Calculated properties

| Compound | Space group | Case | Method | Remark | Result | observed |
|---|---|---|---|---|---|---|
| C4 Cl4 S3 | P-1 | under biaxial strain of -0.75% in the (001) plane | HSE06+D3 | - | unit cell dimension a 7.815 Å; b-axis lattice constant 8.003 Å; lattice constant c 8.813 Å; D_calc 1.929 g/cm3; mean nearest-neighbour (NN) spacing 1.645 Å; min. Cl–1NN distance 1.682 Å | - |
| C6H2Br2N2O | P212121 | at a pressure of 1 GPa | r2SCAN+D3(BJ) | - | unit cell dimension a 3.939 Å; b-axis lattice constant 6.435 Å; lattice constant c 26.79 Å; D_calc 2.719 g/cm3; mean nearest-neighbour (NN) spacing 1.340 Å; min. N–1NN distance 1.316 Å | C6H2Br2N2O (P212121): a = 4.098, b = 6.553, c = 26.857 Å (200 K, diffraction, on the paper's own axes) |
| La4PtSe3 | Cmmm | +0.5% uniaxial strain along [010] | DFT (r2SCAN) | - | unit cell dimension a 8.711 Å; b-axis lattice constant 12.47 Å; lattice constant c 4.231 Å; D_calc 7.136 g/cm3; mean nearest-neighbour (NN) spacing 3.002 Å; min. Se–1NN distance 3.036 Å | - |
| alpha-V2O5 | - | - | r2SCAN+D3(BJ) | - | unit cell dimension a 3.535 Å; b-axis lattice constant 11.54 Å; D_calc 3.467 g/cm3; mean nearest-neighbour (NN) spacing 1.686 Å | a = 11.512, b = 4.371, c = 3.564 Å (alpha, orthorhombic layered, Pmnm setting, X-ray diffraction, on the paper's own axes), density = 3.357 g/cm³ (rhombic, 291 K) |
| rocksalt InSb | Fm-3m | at a pressure of 1 GPa | DFT (r2SCAN) | - | unit cell dimension a 6.055 Å; D_calc 7.077 g/cm3; mean nearest-neighbour (NN) spacing 3.028 Å; d_min(In–any atom) 3.028 Å | InSb (F-43m) at ambient pressure: density = 5.78 g/cm³ (300 K) |
| Al3 As3 Ga3 P1 Sb2 | Cm | -3% axial strain in the [100] direction | hybrid DFT (HSE06) | - | unit cell dimension a 6.878 Å; b-axis lattice constant 12.42 Å; lattice constant c 7.070 Å; D_calc 4.568 g/cm3; mean nearest-neighbour (NN) spacing 2.436 Å; min. P–1NN distance 2.350 Å | - |
| Hf2Nb2C3 | C2/m | - | DFT (r2SCAN) | - | unit cell dimension a 10.80 Å; b-axis lattice constant 3.235 Å; lattice constant c 5.507 Å; D_calc 10.26 g/cm3; mean nearest-neighbour (NN) spacing 2.199 Å; angle between the a and c axes of the conventional cell 103.1 degrees | - |
| F6 Na1 Ta1 | P42/mcm | - | hybrid DFT (HSE06) | - | unit cell dimension a 4.957 Å; lattice constant c 9.369 Å; D_calc 4.587 g/cm3; mean nearest-neighbour (NN) spacing 1.962 Å; min. Na–1NN distance 2.366 Å; maximum distance from Na to its first-shell neighbors 2.366 Å | - |
| Sr2CaGa2As4 | C2/m | -2.4% biaxial strain in the (001) plane | DFT (r2SCAN) | - | unit cell dimension a 15.30 Å; b-axis lattice constant 4.015 Å; lattice constant c 7.570 Å; D_calc 4.931 g/cm3; mean nearest-neighbour (NN) spacing 2.658 Å; min. Ca–1NN distance 2.946 Å | - |
| Hf1 S3 Se3 Zr2 | R3 | -0.5% axial strain in the [11-20] direction | r2SCAN+D3(BJ) | - | unit cell dimension a 6.425 Å; lattice constant c 18.07 Å; D_calc 5.366 g/cm3; mean nearest-neighbour (NN) spacing 2.581 Å; min. Se–1NN distance 2.661 Å; maximum distance from Se to its first-shell neighbors 2.691 Å | - |
| Sc1 Si2 | Cmcm | - | DFT (r2SCAN) | - | unit cell dimension a 3.741 Å; b-axis lattice constant 14.76 Å; lattice constant c 3.670 Å; D_calc 3.314 g/cm3; mean nearest-neighbour (NN) spacing 2.571 Å; d_min(Sc–any atom) 2.734 Å | - |
| ordered AlP0.25As0.25Sb0.5 | Cm | - | hybrid DFT (HSE06) | - | unit cell dimension a 13.73 Å; b-axis lattice constant 4.146 Å; lattice constant c 7.197 Å; D_calc 3.766 g/cm3; mean nearest-neighbour (NN) spacing 2.470 Å; angle between the a and c axes of the conventional cell 100.0 degrees | - |
| C4H5ClN2O4 | P21/c | at a pressure of 6 GPa | HSE06+D3 | - | unit cell dimension a 4.857 Å; b-axis lattice constant 8.198 Å; lattice constant c 14.24 Å; D_calc 2.230 g/cm3; mean nearest-neighbour (NN) spacing 1.193 Å; min. Cl–1NN distance 1.421 Å | C4H5ClN2O4 (P21/c): a = 5.276, b = 8.627 Å (294 K, diffraction, on the paper's own axes) |
| Mg1 Ni1 Sc2 | P4/mmm | - | DFT (r2SCAN) | - | unit cell dimension a 3.190 Å; lattice constant c 7.743 Å; D_calc 3.643 g/cm3; mean nearest-neighbour (NN) spacing 2.834 Å | - |
| C2 Cr1 N2 Nb3 | P3m1 | NSP calculation | DFT (PBEsol) | - | unit cell dimension a 2.957 Å; lattice constant c 10.62 Å; D_calc 7.904 g/cm3; mean nearest-neighbour (NN) spacing 2.131 Å | - |
| PNO2F6 | C2/m | - | r2SCAN+D3(BJ) | doubtful | unit cell dimension a 8.563 Å; b-axis lattice constant 5.531 Å; lattice constant c 4.790 Å | - |
| Nb1 Re1 S8 Zr2 | Imm2 | +0.75% axial strain in the [001] direction | r2SCAN+D3(BJ) | - | unit cell dimension a 3.364 Å; b-axis lattice constant 24.59 Å; lattice constant c 5.897 Å; D_calc 4.888 g/cm3; mean nearest-neighbour (NN) spacing 2.468 Å; min. Nb–1NN distance 2.499 Å | - |
| C10H14O4Pt | P-1 | at a pressure of 2 GPa | HSE06+D3 | - | unit cell dimension a 5.426 Å; b-axis lattice constant 6.829 Å; lattice constant c 7.679 Å; D_calc 2.705 g/cm3; mean nearest-neighbour (NN) spacing 1.170 Å; min. Pt–1NN distance 1.975 Å | C10H14O4Pt (P-1): a = 5.724, b = 7.075, c = 7.942 Å (single crystal, 200 K, single-crystal X-ray diffraction, on the paper's own axes) |
| Au4 Zr1 | I4/m | - | DFT (r2SCAN) | - | unit cell dimension a 6.628 Å; lattice constant c 4.106 Å; D_calc 16.19 g/cm3; mean nearest-neighbour (NN) spacing 2.888 Å; min. Au–1NN distance 2.879 Å; maximum distance from Au to its first-shell neighbors 3.038 Å | - |
| H1 In1 S1 | Pm | -1% axial strain in the [001] direction | HSE06+D3 | - | unit cell dimension a 3.868 Å; b-axis lattice constant 10.48 Å; lattice constant c 3.831 Å; D_calc 3.638 g/cm3; mean nearest-neighbour (NN) spacing 1.922 Å; min. S–1NN distance 2.510 Å | - |
| Cu4SnGeTe6 | Cm | -1% uniaxial strain along [010] | DFT (r2SCAN) | - | unit cell dimension a 7.424 Å; b-axis lattice constant 12.70 Å; lattice constant c 7.424 Å; D_calc 6.065 g/cm3; mean nearest-neighbour (NN) spacing 2.582 Å; min. Sn–1NN distance 2.760 Å | - |
| Ir1 O8 Ti2 W1 | Cmm2 | +0.75% axial strain in the [001] direction | DFT (r2SCAN) | - | unit cell dimension a 6.603 Å; b-axis lattice constant 6.648 Å; lattice constant c 5.933 Å; D_calc 7.648 g/cm3; mean nearest-neighbour (NN) spacing 1.944 Å; min. Ti–1NN distance 1.887 Å | - |
| Mo1 Si1 Zr1 | Pnma | under biaxial strain of +2% in the (100) plane | DFT (r2SCAN) | - | unit cell dimension a 6.875 Å; b-axis lattice constant 3.596 Å; lattice constant c 8.383 Å; D_calc 6.899 g/cm3; mean nearest-neighbour (NN) spacing 2.621 Å; min. Zr–1NN distance 2.752 Å | - |
| Fe1 Ga1 La3 S7 | P63 | NSP calculation | DFT (PBEsol) | - | unit cell dimension a 9.738 Å; lattice constant c 6.238 Å; D_calc 4.971 g/cm3; mean nearest-neighbour (NN) spacing 2.424 Å | Fe1 Ga1 La3 S7 (P63): a = 10.18, c = 6.022 Å (173 K, diffraction) |
| ordered In0.875Ga0.125Te0.375Se0.625 | P3m1 | under biaxial strain of +3% in the (0001) plane | HSE06+D3 | - | unit cell dimension a 4.227 Å; lattice constant c 34.18 Å; D_calc 5.183 g/cm3; mean nearest-neighbour (NN) spacing 2.720 Å; min. Ga–1NN distance 2.617 Å; maximum distance from Ga to its first-shell neighbors 2.639 Å | - |
| Cd1 Pb4 Te5 | I4/mmm | under biaxial strain of -2% in the (001) plane | hybrid DFT (HSE06) | - | unit cell dimension a 4.475 Å; lattice constant c 32.08 Å; D_calc 8.161 g/cm3; mean nearest-neighbour (NN) spacing 3.117 Å; min. Cd–1NN distance 3.027 Å; maximum distance from Cd to its first-shell neighbors 3.165 Å | - |
| Au8 Cd1 Zn2 | C2/m | - | DFT (r2SCAN) | doubtful: the k-mesh, or the interpolation on it, may be too coarse | unit cell dimension a 14.74 Å; b-axis lattice constant 4.054 Å; lattice constant c 6.673 Å | - |
| AlB2-type ZrB2 | - | -3% axial strain in the [1-100] direction | DFT (r2SCAN) | - | unit cell dimension a 3.097 Å; lattice constant c 3.581 Å; D_calc 6.203 g/cm3; mean nearest-neighbour (NN) spacing 2.021 Å; min. B–1NN distance 1.771 Å; maximum distance from B to its first-shell neighbors 1.818 Å | unstrained ZrB2 (P6/mmm): a = 3.169, c = 3.53 Å; unstrained ZrB2 (hexagonal, P6/mmm): density = 6.09 g/cm³ (from X-rays) |
| C6H16O14 | P-1 | under biaxial strain of -1% in the (001) plane | rVV10 | - | unit cell dimension a 6.074 Å; b-axis lattice constant 6.874 Å; lattice constant c 7.297 Å; D_calc 1.984 g/cm3; mean nearest-neighbour (NN) spacing 1.063 Å; min. H–1NN distance 0.984 Å | - |
| Ce1 O1 P1 Pt1 | P4/nmm | - | DFT (r2SCAN) | - | unit cell dimension a 4.022 Å; lattice constant c 8.092 Å; D_calc 9.696 g/cm3; mean nearest-neighbour (NN) spacing 2.385 Å; min. P–1NN distance 2.423 Å; maximum distance from P to its first-shell neighbors 2.423 Å | - |
| CdSnSeTe | P63mc | - | r2SCAN+rVV10 | - | unit cell dimension a 4.258 Å; lattice constant c 16.90 Å; D_calc 5.479 g/cm3; mean nearest-neighbour (NN) spacing 2.755 Å | - |
| Al1 K1 O4 Si1 | I-4 | under biaxial strain of -1.5% in the (001) plane | hybrid DFT (HSE06) | - | unit cell dimension a 5.259 Å; lattice constant c 7.718 Å; D_calc 2.461 g/cm3; mean nearest-neighbour (NN) spacing 1.796 Å; min. K–1NN distance 2.756 Å; maximum distance from K to its first-shell neighbors 2.756 Å | unstrained Al1 K1 O4 Si1 (phase not stated): density = 2.6 g/cm³ (specific gravity) |